| Formula | Symmetry | Case | Method | Largest spin moment on one atom [μB] | experiment |
|---|---|---|---|---|---|
| NaCr₃F₁₀ | Fdd2 | - | r2SCAN | 2.850 | - |
| Cr₂OSI₂ | Pmm2 | - | rev-vdW-DF2 | 2.957 | - |
| Nd₂NiO₄ | Fmmm | at 5 GPa | r2SCAN | 2.890 | Nd2NiO4 (P42/ncm): ordered moment = 3.2 μB (for Nd, at 1.5 K, by neutron diffraction, on a polycrystal) |
| NiZnGe₂O₆ | C2/c | - | r2SCAN | 1.700 | - |